Simulation summary

According to DFT (PBEsol), hexagonal Ba2SrCl6 in P-62m, No. 189 ([1-100], [0001] shear strain component = +4.5%) has a frequency of the lowest Γ-point optical mode (negative values denote imaginary frequencies) of 54.49 cm^-1, a mean clamped-ion dielectric constant of 3.433 and a long-wavelength index of refraction (isotropic average) of 1.853.
According to MACE-MPA-0 (machine-learned potential), monoclinic ordered Hf0.5Zr0.5V5 in C2/m, No. 12 (biaxial ε∥ = +1.6%, (001) plane) has an E_strain of 3.501 meV atom⁻¹ and a half-trace of the in-plane stress tensor (compression negative) of 2.349 GPa.
According to DFT (PBEsol), VTi2SiC4 in P3m1 has a C33 of 314.6 GPa, a C44 of 28.48 GPa, a VRH Poisson's ratio of 0.368, a speed of sound (longitudinal, polycrystalline) of 8.226 km s⁻¹, an isotropic aggregate VS of 3.757 km s⁻¹ and an elastic-constant Debye temperature TD of 554.5 K.
According to hybrid DFT (HSE06), tetragonal ordered Sc0.5In0.5N in P4/nmm, No. 129 has a length of lattice vector a of 3.230 Å, a c-axis length of 9.134 Å, a crystal density of 6.545 g/cc and an average nearest-neighbour interatomic distance of 2.238 Å.
At the DFT (PBEsol) level, orthorhombic ordered YGa1.5Al1.5 in Pmmm, No. 47 (remark: without LO-TO splitting) shows a highest Γ-point phonon frequency of 282 cm^-1.
At the AFQMC level, trigonal BaSr2Sb2 in P-3m1, No. 164 shows an energy of cohesion of 3.341 eV/atom.
According to DFT (r2SCAN), orthorhombic Ta2AlCo5 in C222, No. 21 has a frequency of the lowest Γ-point optical mode (negative values denote imaginary frequencies) of 97.21 cm^-1.
At the DFT (r2SCAN) level, tetragonal IrCuGa4 in P4/mmm, No. 123 shows a (ρλ)_c of 9.645 10⁻¹⁶ Ω m².
According to DFT-LDA, orthorhombic Al2B3N4Sb in Imm2, No. 44 has an enthalpy of formation of -0.6 eV/atom.
At the PET-OMAD-S (machine-learned potential) level, Hf2CuB2 in Cmmm shows a compression modulus of 166 GPa.
At the hybrid DFT (HSE06) level, cubic RhCuAl2 in Fm-3m, No. 225 (remark: without LO-TO splitting) shows a highest Γ-point phonon frequency of 309 cm^-1.
According to TASK, orthorhombic Be2Cd3STe4 in Imm2, No. 44 (at p = 4 GPa) has a computed lowest direct band-gap energy E_dir of 2.331 eV.
According to r2SCAN+D3(BJ)-ATM, hexagonal HfBC in P63/mmc, No. 194 has a DOS within ~0.2 eV of EF of 0.362 states/eV per atom, a direction-averaged Drude plasma frequency of 7.533 eV, an ωp (basal plane) of 7.341 eV, a c-axis unscreened plasma energy of 7.902 eV, an orientationally averaged ρλ figure of merit of 6.826 10⁻¹⁶ Ω m² and a (ρλ)_ab of 7.122 10⁻¹⁶ Ω m².
According to r2SCAN+rVV10, trigonal Si5C in P3m1, No. 156 (biaxial ε∥ = -0.8%, (0001) plane) has a DOS within ~0.2 eV of EF of 0.094 states/eV per atom, an E_strain of 1.450 meV atom⁻¹ and a half-trace of the in-plane stress tensor (compression negative) of -1.671 GPa.
At the DFT (r2SCAN) level, trigonal Ti2N in P-3m1, No. 164 ([11-20], [1-100] shear strain component = +1.2%) shows an average nearest-neighbour interatomic distance of 2.079 Å, a shortest N–neighbor distance in the first coordination shell of 2.079 Å and a d_max from N to its first coordination shell of 2.100 Å.
At the DFT (r2SCAN) level, tetragonal Zr2TiRh3 in P4/mmm, No. 123 shows a crystal density of 9.002 g/cc, an average nearest-neighbour interatomic distance of 2.740 Å, a length of lattice vector a of 3.074 Å, a c-axis length of 10.53 Å and an average distance from the Zr site to its 14 nearest neighbors of 3.027 Å.
According to HISS, tetragonal Sc2CoIn in P4/mmm, No. 123 has a DOS within ~0.2 eV of EF of 0.335 states/eV per atom, a spin polarisation near the Fermi level of 3.96 % and a maximum local spin moment of 1.845 μ_B.
At the DFT (PBEsol) level, rhombohedral Sc2AsTe in R3m, No. 160 shows an enthalpy of formation of -1.3 eV/atom.
According to PET-MAD-S 1.6 (machine-learned potential), hexagonal MgHf2B6 in P6/mmm, No. 191 has a V/N of 10 Å^3/atom.
At the hybrid DFT (HSE06) level, trigonal Ba2Pt3 in P-3m1, No. 164 shows a DOS within ~0.4 eV of EF of 0.540 states/eV per atom, a VRH shear modulus G of 15.52 GPa, an E_VRH of 40.18 GPa, a C11 of 132.8 GPa, a C12 of 39.61 GPa and a C13 of 2.92 GPa.
At the PET-MAD-S 1.6 (machine-learned potential) level, trigonal ordered Mg0.5Zn0.5Se in P3m1, No. 156 shows an enthalpy of formation of -1.2 eV/atom.
According to hybrid DFT (HSE06), tetragonal KCuO in I4/mmm, No. 139 (biaxial ε∥ = -3%, (001) plane) has a strain component in the direction normal to (001) of 1.791 %.
At the r2SCAN+rVV10 level, Ti2Pt in I4/mmm shows an enthalpy of formation of -0.8 eV/atom.
At the TASK level, hexagonal RbZnBi in P-6m2, No. 187 shows a DOS within ~0.2 eV of EF of 0.043 states/eV per atom.
At the PET-OMat-S (machine-learned potential) level, rhombohedral In2Ga3As3Bi2 in R3m, No. 160 shows an enthalpy of formation of -0.1 eV/atom.
At the DFT (r2SCAN) level, In2AlGaSe6 in P1 (at 6 GPa) shows a length of lattice vector a of 6.589 Å, a b-axis lattice constant of 6.623 Å, a c-axis length of 6.649 Å, a crystal density of 5.534 g/cc, an average nearest-neighbour interatomic distance of 2.378 Å and a shortest Al–neighbor distance in the first coordination shell of 2.293 Å.
According to r2SCAN+rVV10, trigonal Hf2Ti3ZrN6 in P-3m1, No. 164 has a DOS within ~0.4 eV of EF of 0.380 states/eV per atom.
According to DFT (PBEsol), tetragonal Ni2CuSn in I4/mmm, No. 139 (biaxial ε∥ = +2%, (001) plane) has a frequency of the lowest Γ-point optical mode (negative values denote imaginary frequencies) of 153.7 cm^-1.
According to r2SCAN+D3(BJ), cubic BN in F-43m, No. 216 has a mean clamped-ion dielectric constant of 4.447, a long-wavelength index of refraction (isotropic average) of 2.109 and a Δn (ne − no) of 0.000. When BN (F-43m) is measured, the electronic permittivity is 4.46 (zincblende, 300 K) and the refractive index is 2.1 (300 K, infrared). When BN (hexagonal layered (hBN), P63/mmc) is measured, the size of the birefringence is 0.9 (single crystal, at 250 nm, optically negative, imaging spectroscopic ellipsometry).
According to PBEsol+DMFT, tetragonal ZrRu4Zn2Ge in P4/mmm, No. 123 has a maximum long-time d-shell magnetic moment in the paramagnetic phase of 0.170 μ_B, a max. d-shell μ_inst of 1.450 μ_B and a mass enhancement factor of 1.229.
According to DFT (PBEsol), tetragonal ScPd5P in P4/mmm, No. 123 has an electrical resistivity at 300 K of 20 uOhm cm.
According to hybrid DFT (HSE06), monoclinic ordered SiTe0.5S1.5 in C2, No. 5 has a computed bandgap of 3.1 eV.